{"formula": "Mn4Pt3", "sg": "R3", "case": "pressurized to 10 GPa", "xc": "DFT-HSE06", "remark": "not the ground state", "density of states within about 0.2 eV of the Fermi level [states/eV per atom]": 0.408, "spin polarisation near the Fermi level [%]": -29.51, "largest spin moment on one atom [μB]": 4.269}
{"formula": "AlGaRh2Ti2", "sg": "P-6m2", "xc": "DFT-HSE06", "lowest optical phonon at the zone centre (negative if imaginary) [cm⁻¹]": 55.33}
{"formula": "ZrTlAg3S4", "sg": "P-43m", "case": "biaxially strained by +1% in the (001) plane", "xc": "DFT-PBEsol", "calculated band gap [eV]": 1.83}
{"formula": "Fe2NbMg", "sg": "Fm-3m", "xc": "AM05", "formation energy [eV/atom]": 0.10}
{"formula": "TiScNa2O4", "sg": "P2/m", "xc": "SevenNet-0 (machine-learned potential)", "volume [Å³/atom]": 11.5}
{"formula": "Ni9SbSn2", "sg": "P4/mmm", "xc": "MACE-MPA-0 (machine-learned potential)", "volume [Å³/atom]": 12.9}
{"formula": "AlSeF", "sg": "P-1", "case": "same cell size and shape as AlTeF", "xc": "rev-vdW-DF2", "shear modulus (Hill average) [GPa]": 7.54, "Young's modulus (Hill average) [GPa]": 16.36, "Poisson's ratio (Hill average)": 0.085}
{"formula": "Ca5P8", "sg": "C2/m", "case": "biaxially strained by -1% in the (001) plane", "xc": "DFT-r2SCAN", "remark": "doubtful", "electron effective mass [m_e]": 0.48}
{"formula": "IrCo5Ti6", "sg": "Immm", "case": "+2% strain along [010], no Poisson relaxation", "xc": "DFT-HSE06", "calculated band gap [eV]": 0.00}
{"formula": "GaAlPt2NiTi", "sg": "Pmm2", "case": "ordering with Pmm2 symmetry, 50% of pairs unlike", "xc": "DFT-r2SCAN", "calculated band gap [eV]": 0.00}
{"formula": "SrCaGeO4", "sg": "Cmcm", "xc": "DFT-PBEsol", "elastic Debye temperature [K]": 570.5}
{"formula": "NiAs-type magnesium telluride", "case": "under uniaxial strain of -0.5% in the [1-100] direction", "xc": "DFT-r2SCAN", "volume [Å³/atom]": 26.2, "observed": "unstrained MgTe (P63mc): volume = 33.00 Å³/atom (diffraction)"}